Simulation summary

Crystal & Space group & Case & Method & Remark & Result & lab value \\
\hline
MgBe3Se4 & P-43m & - & HSE06 & - & calculated lowest direct bandgap 3.634 eV; directional harmonic mean hole mass ⟨1/mh*⟩⁻¹ 0.433 m0 & - \\
U3Si & I4/mmm & starting from orthorhombic Fmmm & PBEsol & without LO-TO splitting & maximum zone-center phonon frequency (no LO-TO splitting) 305 cm^-1 & - \\
BaCaHf2O6 & Fm-3m & lattice parameters set to BaSrHf2O6 values & r²SCAN & - & electron effective mass 0.51 m0 & - \\
PdTl6 & P4/mmm & on the lattice of PdIn6 & WC & - & DOS near EF (about ±0.2 eV) 0.513 states/eV per atom & - \\
Ni2Zn & Immm & - & HSE06 & doubtful: a missing or small moment may come from starting with too little spin, or none & formation energy per atom -0.04 eV per atom & - \\
La2Ti2O7 & C2/m & - & DD-r²SCANH & - & calculated bandgap 6.74 eV & La2Ti2O7 (P21): optical gap 4.0 eV \\
ZnTe & P6422 & biaxial ε∥ = -2%, (10-10) plane & PBEsol & - & volume 24.5 Å³ per atom & unstrained ZnTe (F-43m): volume 28.08 Å³/atom (diffraction) \\
Pb2Zn2SeTe3 & P-4m2 & P = 3 GPa & r²SCAN & - & R(589 nm) 38.26 %; index of refraction at 589 nm 3.907; extinction coefficient at 589 nm 1.110; index of refraction at 193 nm 1.310; extinction coefficient at 193 nm 1.857 & - \\
Rb2K2AuBr2Cl & P2/m & - & HSE06 & doubtful & directional harmonic mean hole mass ⟨1/mh*⟩⁻¹ 1.884 m0 & - \\
Co5Al & Amm2 & spin-unpolarized & PBEsol & - & volume 10.4 Å³ per atom & - \\
SrCaPt4Sb4 & P4mm & biaxial ε∥ = +1.5%, (001) plane & PBEsol & - & mean in-plane stress σ∥ (positive = tensile) 1.247 GPa & - \\
SnSiSSe3 & P21/m & - & HSE12 & - & calculated lowest direct bandgap 1.754 eV & - \\
TeAsI & P3m1 & - & PBEsol+D3(BJ) & - & directional harmonic mean hole mass ⟨1/mh*⟩⁻¹ 0.256 m0; Voigt–Reuss–Hill shear modulus 24.00 GPa; Hill Young's modulus EH 59.60 GPa; elastic stiffness coefficient c11 82.51 GPa; elastic stiffness coefficient c12 20.60 GPa & - \\
Rb3SbF6 & R3 & biaxial ε∥ = +1%, (0001) plane & HSE06 & - & calculated lowest direct bandgap 5.741 eV; energy relative to the unstrained structure 0.540 meV/atom; mean in-plane stress σ∥ (positive = tensile) 0.521 GPa & - \\
Ba2CdSe3 & Pnma & - & MACE-MPA-0 (machine-learned potential) & - & formation energy per atom -1.59 eV per atom & - \\
Cs2Hg2Te3 & C2/m & - & HSE03 & - & calculated lowest direct bandgap 0.798 eV & - \\